First-principles data

crystal  symmetry  case  observed  method  remark  result
ordered Al0.75In0.25  Pm-3m  -0.75% biaxial strain in the (111) plane  -  DFT-LDA  -  density of states within about 0.2 eV of the Fermi level 0.435 states/eV per atom; mean Fermi velocity 12.28 10⁵ m/s; energy relative to the unstrained cell 0.554 meV/atom; mean in-plane stress, positive in tension -0.760 GPa
TiSiC2  R3m  +1.6% uniaxial strain along [11-20]  -  GLLB-SC  doubtful  hole mass (harmonic mean over directions) 1.692 m_e
LaF3  Pm-3m  -  -  DFT (PBE)  without LO-TO splitting  highest zone-center phonon 323 cm⁻¹
Zn2SSe  P3m1  -3% biaxial strain in the (0001) plane  -  PET-OMat-S (machine-learned potential)  -  energy relative to the unstrained cell 16.79 meV/atom; mean in-plane stress, positive in tension -4.246 GPa
Fe2K3Cl7  I4/mmm  -  -  DFT (PBE)  -  density 2.550 g/cm³; mean distance to the nearest neighbour 2.662 Å; lattice constant a 4.953 Å; lattice constant c 25.33 Å; mean distance from the Fe site to its 6 nearest neighbours 2.473 Å
AlInSeTe  P3m1  -  -  rev-vdW-DF2  -  volume 30.5 Å³ per atom
ordered Si0.75Ge0.25  P-4m2  -  -  DFT (PBE)  -  volume 21.1 Å³ per atom
Pb3C2Ge  P3m1  -  -  DFT (r2SCAN)  -  density 8.694 g/cm³; mean distance to the nearest neighbour 2.374 Å; lattice constant a 3.958 Å; lattice constant c 10.11 Å; mean distance from the Pb site to its first shell of neighbours 2.367 Å
TcWO6  P4/mmm  -  -  DFT (PBEsol)  -  density 5.870 g/cm³; mean distance to the nearest neighbour 1.869 Å; lattice constant a 5.326 Å; lattice constant c 3.768 Å; mean distance from the W site to its 6 nearest neighbours 1.898 Å
NiCoB  Fmmm  -  -  DFT (r2SCAN)  -  calculated band gap 0.00 eV
RuNi2CoSi4  Pm  at 6 GPa  -  DFT-LDA  -  calculated band gap 0.00 eV
HgHf2N2  P4mm  -  -  rSCAN  -  density of states within about 0.2 eV of the Fermi level 0.401 states/eV per atom
Cs4H4Se3SO16  P1  +2.25% shear strain between [100] and [010]  -  DFT (PBEsol)  -  energy relative to the unstrained cell 0.120 meV/atom; shear stress 0.100 GPa
ordered In0.75Ga0.25Se  P3m1  -  -  GW (G0W0 from PBEsol)  -  calculated band gap 0.90 eV
MoN  P63/mmc  +2% biaxial strain in the (0001) plane  unstrained MoN (P63mc): volume = 10.01 Å³/atom (diffraction)  DFT (PBE)  -  volume 10.4 Å³ per atom
Sn3P2S3  P-62m  -  -  DFT (PBEsol)  -  density 5.126 g/cm³; mean distance to the nearest neighbour 2.609 Å; lattice constant a 7.415 Å; lattice constant c 3.499 Å; mean distance from the Sn site to its 7 nearest neighbours 2.749 Å
PtNa2  P63/mmc  -  -  DFT (PBEsol)  -  volume 20.7 Å³ per atom
VPrO3  Pm-3m  -  volume = 11.77 Å³/atom (diffraction)  DFT (PBEsol)  -  volume 11.0 Å³ per atom
ordered Bi2Se0.75S0.25  P3m1  -  -  PET-OMAD-S (machine-learned potential)  -  volume 29.7 Å³ per atom
orthorhombic ZnGeN2  Pna21  -  volume = 11.40 Å³/atom (diffraction)  DFT (r2SCAN)  -  volume 11.3 Å³ per atom
Sc2Ag2TeSe3  Fmm2  -  -  DFT (PBE)  -  hole mass (harmonic mean over directions) 0.820 m_e
1T-HfSe2  -  -  -  PBE+D3(BJ)  -  bulk modulus 37 GPa
MoZrN2  P-6m2  +1% uniaxial strain along [1-100]  -  DFT-LDA  -  volume 10.5 Å³ per atom
PdMn  Pm-3m  -  PdMn (CuAuI type, P4/mmm): ordered moment = 4.4 μB (for Mn, 298 K, neutron diffraction)  DFT (PBEsol)  not the ground state  density of states within about 0.2 eV of the Fermi level 0.594 states/eV per atom; mean Fermi velocity 5.680 10⁵ m/s; largest spin moment on one atom 3.720 μB
MoSe2  -  sheet, -1% biaxial strain in its plane  -  MACE-MPA-0+D3(BJ) (machine-learned potential)  -  lowest optical phonon at the zone centre (negative if imaginary) 156.7 cm⁻¹
Mg3ZnO4  R-3m  -  -  MACE-MPA-0 (machine-learned potential)  -  volume 9.8 Å³ per atom
MoWS2Se2  P-6m2  +0.75% biaxial strain in the (0001) plane  -  PET-MAD-S 1.6+D3(BJ) (machine-learned potential)  -  volume 19.4 Å³ per atom
Al2NP  P3m1  at 5 GPa  -  DFT (PBE)  -  lowest optical phonon at the zone centre (negative if imaginary) 72.99 cm⁻¹
MoTaS4  P-6m2  +1% biaxial strain in the (0001) plane  -  r²SCAN+D3(BJ)-ATM  -  volume 19.2 Å³ per atom
TiZrHf2O8  I-4  +2.4% biaxial strain in the (100) plane  -  DFT (PBEsol)  doubtful  hole mass (harmonic mean over directions) 1.977 m_e
Ga2InN3  P3m1  -  -  DFT (r2SCAN)  -  elastic constant C33 357.6 GPa; elastic constant C44 68.56 GPa; Poisson's ratio (Hill average) 0.291; Vickers hardness (empirical estimate) 12.43 GPa; longitudinal speed of sound in a polycrystal 6.598 km/s; transverse speed of sound in a polycrystal 3.585 km/s
Nb2Sn2PtS10  Cm  -  -  PBE+D3(BJ)  -  formation energy -0.69 eV per atom